DFT results

(100) Al4CuRu surface (I422), 5.9 Å film
functional: PET-MAD-S 1.6 (machine-learned potential)
surface energy γ: 1.93 J/m²

(001) α-tantalum surface, 6.6 Å film
functional: PBEsol
remark: doubtful: it includes the strain energy of another functional's geometry
surface energy γ: 3.02 J/m²
experimental value: Ta (bcc, Im-3m): mean surface energy = 2.9 J/m² (best value, extrapolated to 0 K)

WS2 (P63/mmc), sheet, 2 layers
functional: HSE06@PBE
electron affinity χ: 3.59 eV
experimental value: WS2 (R3m): electron affinity = 3.62 eV (film, 1 layer, inverse photoemission with UPS)

Zn2SSe (P63mc)
functional: SevenNet-0 (machine-learned potential)
formation energy: -0.75 eV/atom

Cr2WMoSr4O12 (I4/mmm)
functional: SCAN
remark: not the ground state; doubtful
DOS within ~0.4 eV of EF: 0.158 states/eV per atom
electron spin polarization in an energy window around EF: -68.74 %
largest local magnetic moment (spin contribution): 2.673 μB

Ga2AlInAs2Sb2 (Pm)
functional: PBEsol
ρ: 5.181 g cm⁻³
mean nearest-neighbour (NN) spacing: 2.531 Å
lattice parameter a: 6.951 Å
unit cell dimension b: 4.240 Å
c lattice constant: 7.336 Å
β (conventional cell): 90.02 degrees

WGeSi (I4mm), aluminum atom occupying a germanium lattice site, 20% Al
functional: PBEsol
remark: doubtful: the average over energy may be far from the value at the Fermi level itself, and can even change the other way
DOS within ~0.4 eV of EF: 0.228 states/eV per atom

Ga2BP3 (Cc), selenium atom occupying a phosphorus lattice site (site 2 of 3), 1 in 18
functional: optB88-vdW
remark: doubtful: it includes the strain energy of another functional's geometry
substitutional energy: 1.04 eV

Cd5S2SeTe2 (Cm), neutral selenium on the tellurium site (site 1 of 2), 30-atom cell, from the pure elements
functional: r²SCAN
formation energy: -0.53 eV

(10-10) wurtzite beryllium oxide surface, 7.0 Å film
functional: PBE0@PBE
calculated VBM–CBM gap: 7.97 eV
experimental value: bulk BeO (wurtzite, P63mc): band gap = 10.6 eV

MnMgO2 (C2/m), chromium atom occupying a manganese lattice site, 1 in 8
functional: r²SCAN
remark: doubtful: the run may have ended in a false, metastable or unconverged electronic or spin state
lattice parameter a: 5.212 Å
unit cell dimension b: 3.027 Å
c lattice constant: 5.304 Å
avg. dopant–NN distance (6 neighbors): 2.138 Å
change in cell volume per atom: -1.195 %

(110) Heusler AlCu2Zr surface, 6.6 Å film
functional: PBEsol
surface energy γ: 1.93 J/m²

titanium dioxide (TiO2) (P3221)
functional: HSE06
calculated VBM–CBM gap: 5.06 eV
experimental value: TiO2 (anatase, I41/amd): band gap = 3.3 eV (approximate value)

ReMoS4 (Pmmn)
functional: PBE+D3(BJ)
lattice parameter a: 3.115 Å
unit cell dimension b: 12.04 Å
c lattice constant: 5.447 Å
ρ: 6.668 g cm⁻³
mean nearest-neighbour (NN) spacing: 2.386 Å
mean layer spacing: 6.022 Å

trisodium oxybromide (Na3OBr) (Pm-3m), sulfur atom occupying a bromine lattice site, 1 in 8
functional: PBE
calculated maximum gap around the Fermi energy: 2.027 eV
calculated HOMO-LUMO gap: 0.000 eV

NbLi3TeS3 (R3m)
functional: PBEsol
reciprocal of the direction-averaged inverse hole effective mass: 1.781 m_e
Voigt–Reuss–Hill shear modulus: 5.64 GPa
E_Hill: 14.43 GPa
highest Γ-point phonon frequency of the simulation cell: 476.4 1/cm
mixing energy relative to Li3NbS4 and Li3NbTe4 in the P-43m structure: -6.579 meV/atom
Poisson's ratio (Hill): 0.279

Ga2AsSb (P3m1), neutral interstitial copper atom, 36-atom cell
functional: PBEsol
DOS within ~0.4 eV of EF: 0.169 states/eV per atom

PtPBr (P3m1), nanosheet, 1 layer
functional: LDA
remark: doubtful: it includes the strain energy of another functional's geometry
formation energy: -0.35 eV/atom

NiPtGeSi (Pmn21), lead atom occupying a platinum lattice site, 1 in 8
functional: PBEsol
lattice parameter a: 3.520 Å
unit cell dimension b: 5.652 Å
c lattice constant: 5.855 Å
avg. dopant–NN distance (10 neighbors): 2.804 Å
change in cell volume per atom: 3.441 %

(11-20) AgCo surface (P-6m2), 5.4 Å film
functional: RPBE
calculated VBM–CBM gap: 0.00 eV

In2TeS (P3m1)
functional: PET-OMat-S+D3(BJ) (machine-learned potential)
formation energy: -0.40 eV/atom

(110) InScN2 surface (P4/mmm), 9.1 Å film
functional: SevenNet-0 (machine-learned potential)
surface energy γ: 0.77 J/m²

Ti2CN (R-3m)
functional: r²SCAN
remark: doubtful: it includes the strain energy of another functional's geometry
formation energy: -1.53 eV/atom

Al3Pb2SrGe3H3 (R3)
functional: PET-MAD-S 1.6 (machine-learned potential)
mean atomic volume: 19.9 Å³/atom

Ba2HfO4 (I4/mmm), neutral Ba interstitial, 35-atom cell
functional: revPBE
calculated maximum gap around the Fermi energy: 3.108 eV
calculated HOMO-LUMO gap: 0.048 eV

MoReS2Te2 (Imm2)
functional: r²SCAN
lattice parameter a: 7.027 Å
unit cell dimension b: 7.350 Å
c lattice constant: 10.30 Å

Ag4Br3Cl (Pm-3m)
functional: PBEsol
orientationally averaged electronic relative permittivity εr,∞: 6.224
n_avg (long-wavelength limit, mean over directions): 2.495
birefringence n∥ − n⊥ relative to the optic axis: 0.000

Al12Hf3Sc (P4mm), neutral missing hafnium atom (site 2 of 3), 32-atom cell, from the pure elements
functional: PBE
formation energy: 2.30 eV

Zn5S4Se (R3m)
functional: PBE+D3
remark: doubtful: it includes the strain energy of another functional's geometry
formation energy: -0.84 eV/atom

(110) B3 beryllium telluride surface, 11.9 Å film
functional: PBEsol
electron affinity χ: 3.69 eV

AlIn5P6 (Pmm2)
functional: PBE0@PBE
calculated VBM–CBM gap: 2.32 eV

IrTiO4 (P-421m), chromium atom occupying a titanium lattice site, 1 in 4
functional: PBEsol
lattice parameter a: 4.568 Å
c lattice constant: 5.984 Å
avg. dopant–NN distance (6 neighbors): 1.903 Å
change in cell volume per atom: -1.309 %